Simulation summary

| compound | symmetry | case | observed | theory | result |
|---|---|---|---|---|---|
| cubic As4 Mn4 Ni3 | P-43m | - | - | r2SCAN | shear modulus 48 GPa; Young's modulus 125 GPa |
| orthorhombic Hf4 Re1 Ta1 Te4 | Cmmm | - | - | r2SCAN+rVV10 | density 11.39 g/cm³; energy above competing phases 170 meV/atom; cohesive energy 5.89 eV/atom; states at Fermi level 0.53 per eV per atom |
| trigonal Ca1 O8 Re2 | P-3 | - | - | r2SCAN0 | net moment 0.00 μB per atom |
| MgAs4 | P41212 | - | density 4.62 g/cm³ | r2SCAN+rVV10 | density 4.65 g/cm³; energy above competing phases -43 meV/atom; cohesive energy 3.11 eV/atom |
| cubic As1 Ge1 Mg6 N2 | Fm-3m | - | - | r2SCAN | bulk modulus 91 GPa |
| Te5S | C2 | - | - | HSE06 | theoretical band gap 0.98 eV |
| cubic Ac3 Al4 La1 O12 | Im-3m | temperature: 300, grain: 20 | - | Boltzmann equation in the hybrid HSE06 | mean lattice thermal conductivity at 300 K by the Boltzmann equation in HSE06 11.00 W/(m K); lattice thermal conductivity in its worst direction at 300 K by the Boltzmann equation in HSE06 11.00 W/(m K); ratio of the best direction's lattice thermal conductivity to the worst's at 300 K by the Boltzmann equation in HSE06 1.00; mean width of the phonons, as a share of their frequency, at 300 K by the Boltzmann equation in HSE06 1.80 %; mean lattice thermal conductivity in HSE06 at 300 K in grains of 20 nm 6.5 W/(m K) |
| cubic Ge4 Mg1 Pt4 Ti3 | P-43m | - | - | r2SCAN | density 9.63 g/cm³; cohesive energy 5.33 eV/atom; states at Fermi level 0.657 per eV per atom |
| SrZn2N2 | P-3m1 | - | band gap 1.6 eV (powder) | r2SCANh | theoretical band gap 1.60 eV |
| orthorhombic Pt1 Sb2 Sn1 | Immm | - | - | r2SCAN+rVV10 | energy of formation -0.33 eV per atom |
| tetragonal ordered InSb0.5P0.5 | I-42d | - | - | HSE06 | theoretical least direct gap 0.76 eV |
| orthorhombic Al2 Cu13 S16 Sn1 | Pmm2 | - | - | r2SCAN | least plasma energy over polarisations 2.14 eV; ratio of the second-greatest to the greatest of the three principal plasma energies 0.92; share of sunlight that a flat surface absorbs 49 %; transmittance of daylight through a film 200 nm thick 12 %; plasmonic quality −ε1/ε2 at 555 nm 0.00; reflectance at 555 nm 6 % |